Simulation summary

| compound | symmetry | system | functional | V/N [Å³/atom] | lab value |
|---|---|---|---|---|---|
| Pb2SiS4 | Ama2 | - | PET-OMAD-S (machine-learned potential) | 24 | Pb2SiS4 (P21/c): volume 24.43 Å³/atom (diffraction) |
| tetragonal Ga4Co3Mn | No. 123 | - | DFT (PBEsol) | 12 | - |
| cubic ordered NaBr0.25Cl0.75 | No. 221 | - | DFT (PBEsol) | 23 | - |
| wurtzite BeO | - | -1.5% uniaxial strain along [0001] | PET-OMAD-S (machine-learned potential) | 7 | unstrained BeO (P63mc): volume 6.90 Å³/atom (diffraction) |